First-principles data

B1WC predicts that monoclinic F6NO2P (space group C2/m) ((001) in-plane biaxial strain of -1%) has a calculated E_gap of 5.43 eV. HSE06 predicts that CdHgZn2S4 (space group Ama2) has an average volume per atom of 22.7 Å^3/atom. HSE06 gives monoclinic As4BeGeMgPb (space group C2) an average volume per atom of 23.9 Å^3/atom. PET-OMat-S (machine-learned potential) gives rhombohedral C3TaW2Zr (space group R3m) an isotropic shear modulus μ (Hill approximation) of 83.68 GPa, a VRH Young's modulus of 226.4 GPa, an elastic stiffness coefficient c11 of 407.5 GPa, an elastic stiffness coefficient c12 of 159.8 GPa, an elastic stiffness coefficient c13 of 196.3 GPa and an elastic stiffness coefficient c33 of 389.3 GPa. GFN1-xTB (tight binding) predicts that rhombohedral AlAs7B6 (space group R3) has a transverse wave speed c_T in a polycrystalline solid of 4.366 km/s and a Debye temperature Θ_D from the average sound velocity of 594.7 K. PBEsol predicts that orthorhombic CoCu4Sn7 (space group Cmm2) has a calculated E_gap of 0.00 eV. HSE06+D3 gives triclinic C4H6Cl10Ge4 (space group P-1) a calculated E_gap of 5.35 eV. PET-OMat-S (machine-learned potential) gives tetragonal Ba2IrO4 (space group I4/mmm) an average volume per atom of 15.9 Å^3/atom. PBEsol predicts that rhombohedral Co4RhS8V (space group R3m) has a density ρ of 5.232 g cm⁻³, a ⟨d_NN⟩ of 2.166 Å, a unit-cell parameter a of 6.725 Å, a lattice parameter c of 15.71 Å and an average nearest-neighbor distance at the 4-coordinate Rh site of 2.166 Å. PBE0 gives tetragonal BaLa2MnS5 (space group I4/mcm) (AFM, alternating (101) planes) a net magnetic moment μ of 0.00 μ_B/atom. HSE03 gives cubic CoIr7 (space group Fm-3m) an average volume per atom of 13.9 Å^3/atom. PBEsol gives monoclinic NiRu2 (space group C2/m) a ΔH_f of 0.16 eV/atom. rev-vdW-DF2 gives monoclinic Hf2Te6Ti (space group C2/m) an average volume per atom of 29.8 Å^3/atom. HSE06 predicts that MgCd5SeTe5 (space group P3m1) (remark: doubtful: it includes the strain energy of another functional's geometry) has a ΔH_f of -0.70 eV/atom. MS-B86bl predicts that tetragonal Co3MnNi2Pt2 (space group P-4m2) (under 12 GPa) has a net magnetic moment μ of 1.39 μ_B/atom. As measured, unstrained Ge (Fd-3m) has a volume of 22.64 Å³/atom (298 K, diffraction). PBEsol gives 4H-Ge (+3% [0001] uniaxial strain) an average volume per atom of 23.3 Å^3/atom. PBEsol gives orthorhombic Co2GePtSi2 (space group Amm2) an average volume per atom of 13.6 Å^3/atom. PBEsol predicts that monoclinic B2NbV (space group P21/m) (ordered P21/m structure with 60% unlike-atom pairs) has an average volume per atom of 10.1 Å^3/atom. HSE06 predicts that CuMoO4 (space group Cmcm) (+2.4% uniaxial strain along [100], other dimensions held) has a calculated E_gap of 3.44 eV. r2SCAN gives triclinic ordered CrSb0.25P1.75 (space group P1) (under 10 GPa) a unit-cell parameter a of 4.390 Å, a lattice constant b of 6.048 Å, a lattice parameter c of 6.377 Å, a density ρ of 5.906 g cm⁻³, a ⟨d_NN⟩ of 2.297 Å and a shortest Sb–neighbor distance in the first coordination shell of 2.326 Å. G0W0+BSE gives trigonal Ca3Li2Mg2P4 (space group P-3m1) a reflectivity at 589 nm of 24.56 % and a refractive index at 589 nm of 2.965. LDA predicts that orthorhombic Al2O5Si (space group Cmcm) has a conduction-band effective mass of 0.42 m_e. PBEsol predicts that tetragonal CoMnNi3 (space group I4mm) (remark: doubtful: the cells may be in different spin or electronic states, so their differences needn't come from the stated change) has an average volume per atom of 11.0 Å^3/atom. SevenNet-l3i5 (machine-learned potential) gives HfTiNi2Si2 (space group Amm2) (+1.5% biaxial strain in the (001) plane) (remark: doubtful: it relaxed to a cell whose proportions differ from the given one's by over 8%) an energy difference ΔE with respect to the unstrained lattice of 3.575 meV/atom and an average in-plane stress (tensile positive) of 2.602 GPa. r2SCAN+rVV10 gives orthorhombic C2N2Te3 (space group Pnma) a longest C–X distance (X = first-shell neighbor) of 1.164 Å. mBJ gives orthorhombic MgO3V (space group Cmcm) ((100) in-plane biaxial strain of +2.4%, no out-of-plane cell relaxation) a max. atomic spin moment m_s of 0.924 μ_B. r2SCAN predicts that orthorhombic Ag2Co2Sn3 (space group Amm2) has a net magnetic moment μ of 0.39 μ_B/atom. PBE0-1/3 gives tetragonal CoCs5O2S (space group P4/mmm) a net magnetic moment μ of 0.22 μ_B/atom. LDA predicts that Sc2HfO (space group P63/mmc) has an average volume per atom of 15.9 Å^3/atom. HSE06 gives cubic RhV7 (space group Im-3m) a ΔH_f of -0.24 eV/atom. r2SCAN predicts that tetragonal AgMoNb2Ru4 (space group P4/mmm) has a DOS near E_F (about ±0.2 eV) of 0.751 states/eV per atom. LDA predicts that hexagonal CFeN2 (space group P-6m2) has a net magnetic moment μ of 0.00 μ_B/atom.